Simulation summary

DFT (PBE) gives Zn2CdMgS3Te in Pmm2 (1 + 1 superlattice) a hole effective mass mh* harmonically averaged over directions of 0.522 m_0. GLLB-SC predicts that ZnMgCd2SeTe3 in Pm (1 + 1 superlattice) has a hole effective mass mh* harmonically averaged over directions of 0.287 m_0. DFT (PBE) gives SiGeN2O in Cm (2 + 2 superlattice) a hole effective mass mh* harmonically averaged over directions of 2.849 m_0. DFT (PBEsol) predicts that Zn2Cd4Se3S3 in Pc (2 + 2 superlattice) has a hole effective mass mh* harmonically averaged over directions of 0.233 m_0. revPBE gives CdMgSeS in Pc (2 + 2 superlattice) (remark: doubtful) a hole effective mass mh* harmonically averaged over directions of 0.819 m_0. rev-vdW-DF2 gives SnGe3Te2Se2 in Pm a hole effective mass mh* harmonically averaged over directions of 0.433 m_0. PBE+D3(BJ) predicts that GaAlIn2SSe3 in P3m1 (1 + 1 superlattice) has a hole effective mass mh* harmonically averaged over directions of 0.249 m_0. DFT (PBE) gives In2Al2SbAs2P in Pmm2 (2 + 2 superlattice) (remark: doubtful: the gap is so narrow that the bands may be inverted) a hole effective mass mh* harmonically averaged over directions of 0.102 m_0. r2SCAN meta-GGA gives SnHfGeSiO8 in I-4 (1 + 1 superlattice) (remark: doubtful) a hole effective mass mh* harmonically averaged over directions of 1.425 m_0. PBE+D3(BJ) predicts that Cd4S2TeSe in P-4m2 (1 + 1 superlattice) (remark: doubtful) has a hole effective mass mh* harmonically averaged over directions of 0.203 m_0. DFT-LDA gives SnZnO2 in P4/nmm (2 + 2 superlattice) a hole effective mass mh* harmonically averaged over directions of 0.534 m_0. DFT-LDA predicts that Ge4SSeTe2 in Pm (remark: doubtful: the gap is so narrow that the bands may be inverted) has a hole effective mass mh* harmonically averaged over directions of 0.211 m_0. DFT (PBEsol) gives hexagonal GaInO3 in P63/mmc a hole effective mass mh* harmonically averaged over directions of 1.596 m_0. DFT (PBEsol) gives MgSiS3 in Cc (remark: doubtful) a hole effective mass mh* harmonically averaged over directions of 1.739 m_0. PBE+D3(BJ) predicts that In2Al2SSe3 in P3m1 has a hole effective mass mh* harmonically averaged over directions of 0.339 m_0. PBE+D3(BJ) gives Pb2SiGeC4 in P3m1 (1 + 1 superlattice) a hole effective mass mh* harmonically averaged over directions of 0.146 m_0. DFT (PBEsol) gives SnCsIClBr in Pmm2 (2 + 2 superlattice) a hole effective mass mh* harmonically averaged over directions of 0.156 m_0. DFT (PBE) gives AlGa2InP4 in Pm a hole effective mass mh* harmonically averaged over directions of 0.240 m_0. DFT (PBE) predicts that 2H-WSe2 in P63/mmc has a hole effective mass mh* harmonically averaged over directions of 0.835 m_0. Measurements on WSe2 (1H monolayer, P63/mmc) find a hole mass of 0.4 m_e (monolayer, doped, scanning SET compressibility). DFT (PBE) predicts that ordered AlSb0.5As0.5 in Pmn21 (2 + 2 superlattice) has a hole effective mass mh* harmonically averaged over directions of 0.337 m_0, a modulus of rigidity (Hill average) of 33.56 GPa, an E_Hill of 84.16 GPa, a νH of 0.254, a calculated Vickers hardness (empirical relation) of 5.067 GPa and a longitudinal wave speed cL in a polycrystal of 5.111 km/s. DFT (PBE) predicts that Sr2Ba2TeSe3 in P4/mmm (1 + 1 superlattice) has a hole effective mass mh* harmonically averaged over directions of 0.423 m_0. r²SCAN+D3(BJ) gives AuCsO in Cmcm (remark: doubtful) a hole effective mass mh* harmonically averaged over directions of 0.832 m_0. r2SCAN meta-GGA predicts that Zn2HgCdS2Se2 in P3m1 (1 + 1 superlattice) has a hole effective mass mh* harmonically averaged over directions of 0.305 m_0. DFT (PBE) gives AgTaO3 in R-3c a hole effective mass mh* harmonically averaged over directions of 1.935 m_0. WC predicts that Mg3CdSe2S2 in Cm (1 + 1 superlattice) has a hole effective mass mh* harmonically averaged over directions of 0.542 m_0. DFT (PBEsol) gives GaAlY4N6 in P-3m1 (1 + 1 superlattice) a hole effective mass mh* harmonically averaged over directions of 0.494 m_0. DFT-LDA predicts that SiGeO4 in F-43m (remark: doubtful) has a hole effective mass mh* harmonically averaged over directions of 1.886 m_0. r2SCAN meta-GGA gives SnCsClI2 in Pmmm a hole effective mass mh* harmonically averaged over directions of 0.340 m_0. DFT (PBE) gives ordered Ba0.5Sr0.5Cl2 in P4/mmm (1 + 1 superlattice) (remark: doubtful) a hole effective mass mh* harmonically averaged over directions of 1.179 m_0. DFT (PBEsol) predicts that BaSrHf2O6 in Fm-3m (remark: doubtful) has a hole effective mass mh* harmonically averaged over directions of 1.179 m_0. DFT-LDA gives SnHfS2Se2 in P3m1 a hole effective mass mh* harmonically averaged over directions of 0.567 m_0. DFT (PBEsol) gives PtPdAs4 in C2 (2 + 2 superlattice) a hole effective mass mh* harmonically averaged over directions of 0.746 m_0, a modulus of rigidity (Hill average) of 47.81 GPa, an E_Hill of 123.1 GPa, a νH of 0.287, a longitudinal wave speed cL in a polycrystal of 4.330 km/s and a transverse elastic wave velocity in the polycrystal of 2.365 km/s.